First-principles data

Formula  Symmetry  System  observed  Functional  Remark  Result
Na2Ca5I12  C2/m  -  -  r²SCAN  -  energy above competing phases 11 meV/atom; cohesive energy 3.23 eV/atom
ZrNbAs  I4/mmm  -  -  r²SCAN  -  volume 18 Å³ per atom
Al<sub>6</sub>SiP  Fm-3m  -  -  r²SCAN  -  formation energy 0.2 eV per atom
CeLi<sub>2</sub>Br<sub>6</sub>  C2/m  -  -  r2SCAN+rVV10  -  formation energy -1.7 eV per atom
K2B4O7  P-1  -  K2B4O7 (phase not stated): formation enthalpy = -796.9 kcal/mol, or -2.658 eV/atom (polycrystal, 298 K, solution calorimetry)  r2SCAN+rVV10  -  formation energy -2.6 eV per atom
SnZnK<sub>2</sub>Se<sub>4</sub>  I-42m  -  -  r²SCAN  -  theoretical band gap 2.2 eV
PON  Ima2  -  -  GGA-PBEsol  -  density 2.50 g/cm³
Bi<sub>2</sub>YO<sub>3</sub>Cl<sub>3</sub>  C2/m  -  -  r2SCAN+D4  -  volume 18 Å³ per atom
BeCaF<sub>4</sub>  I4<sub>1</sub>/amd  -  -  r²SCAN  -  density 2.89 g/cm³; energy above competing phases -32 meV/atom; cohesive energy 5.47 eV/atom
RbGeCl<sub>3</sub>  P-3m1  -  RbGeCl3 (P21/m): volume = 30.86 Å³/atom (diffraction)  r2SCAN+rVV10  -  volume 31 Å³ per atom
VO2F  Pc  -  -  GGA-PBEsol  -  theoretical band gap 1.7 eV
Cu<sub>3</sub>TeS<sub>2</sub>  P3m1  -  -  r²SCAN  -  density 5.69 g/cm³; cohesive energy 3.43 eV/atom; states at Fermi level 0.384 per eV per atom
Tl<sub>2</sub>MgC<sub>2</sub>O<sub>6</sub>  R-3m  -  -  HSE06, of the electrons alone, at long wavelengths  -  birefringence 0.179; refractive index 1.760
AuRhSr<sub>2</sub>  Fm-3m  -  -  r²SCAN  -  theoretical band gap 0.0 eV
HgTe2O5  P-1  -  -  r2SCAN+rVV10  -  theoretical band gap 2.7 eV
NpLiO<sub>4</sub>  R-3m  -  -  r²SCAN  without LO-TO splitting  highest zone-center phonon frequency 739 cm⁻¹
ScAgP<sub>2</sub>S<sub>6</sub>  P-31c  -  -  HSE  -  theoretical least direct gap 2.98 eV
Ni<sub>2</sub>LiP<sub>2</sub>  I4/mmm  -  -  r2SCAN, from the Fermi surface  -  mean plasma frequency 4.51 eV
Pb5Te4Se  R-3m  -  -  HSE  -  theoretical least direct gap 1.04 eV
Ru<sub>2</sub>MgY<sub>2</sub>  Immm  -  -  r²SCAN  -  share of sunlight that a flat surface absorbs 42 %; plasmonic quality −ε1/ε2 at 633 nm 0.10; reflectance at 633 nm 55 %; transmittance of daylight through a film 10 nm thick 27 %; contrast of the reflectance between polarisations at 633 nm 12 points; ratio of the second-greatest to the greatest of the three principal plasma energies 0.68
Sn<sub>2</sub>SrSe<sub>3</sub>  P-3m1  -  -  r2SCAN+rVV10  -  volume 28 Å³ per atom
beta′-RuNb  -  -  -  r²SCAN  -  formation energy -0.2 eV per atom
TiOF<sub>2</sub>  P4/mmm  -  TiOF2 (cubic, Pm-3m): density = 3.09 g/cm³ (X-ray diffraction)  r²SCAN  -  density 3.03 g/cm³; energy above competing phases 109 meV/atom; cohesive energy 5.78 eV/atom
tetragonal GeS<sub>2</sub>  I-42d  -  GeS2 (P21/c): formation enthalpy = -125 kJ/mol (at 298 K, by fluorine bomb calorimetry)  r2SCAN+rVV10  -  formation energy -0.4 eV per atom
ZrGeTe3Se  Pnma  -  -  r2SCAN+rVV10  -  hole mass in the lightest direction within the layers 0.33 mₑ; ratio of the heaviest to the lightest hole mass within the layers 1.8
PtVSi  Pnma  -  -  r²SCAN  -  formation energy -0.8 eV per atom
PbCdGeS4  I-4  -  -  a fit to the RPA's screening (on r2SCAN's bands)  -  inverse range of the screening 1.23 Å⁻¹
ZnNa<sub>2</sub>SiO<sub>4</sub>  Pc  -  -  r²SCAN  -  formation energy -2.3 eV per atom
FeAsS  P2<sub>1</sub>/c  temperature: 300, grain: 50  -  r²SCAN  -  lattice thermal conductivity in its best direction at 300 K by the Boltzmann equation in r2SCAN 32.22 W/(m K); lattice thermal conductivity in its worst direction at 300 K by the Boltzmann equation in r2SCAN 28.84 W/(m K); ratio of the best direction's lattice thermal conductivity to the worst's at 300 K by the Boltzmann equation in r2SCAN 1.12; mean lattice thermal conductivity with one isotope of each element at 300 K by the Boltzmann equation in r2SCAN 30.74 W/(m K); mean width of the phonons, as a share of their frequency, at 300 K by the Boltzmann equation in r2SCAN 0.2 %; free path beyond which half of the heat is carried at 300 K by the Boltzmann equation in r2SCAN 89.1 nm
Pb<sub>6</sub>TlS<sub>7</sub>  R-3  -  -  r²SCAN  -  density 7.50 g/cm³; energy above competing phases 19 meV/atom; cohesive energy 3.43 eV/atom; states at Fermi level 0.30 per eV per atom
Ho2Ag4InAl  P4/mmm  -  -  r²SCAN  -  formation energy -0.4 eV per atom
Ga<sub>2</sub>CaBr<sub>5</sub>Cl  P1  -  -  HSE  -  theoretical band gap 4.2 eV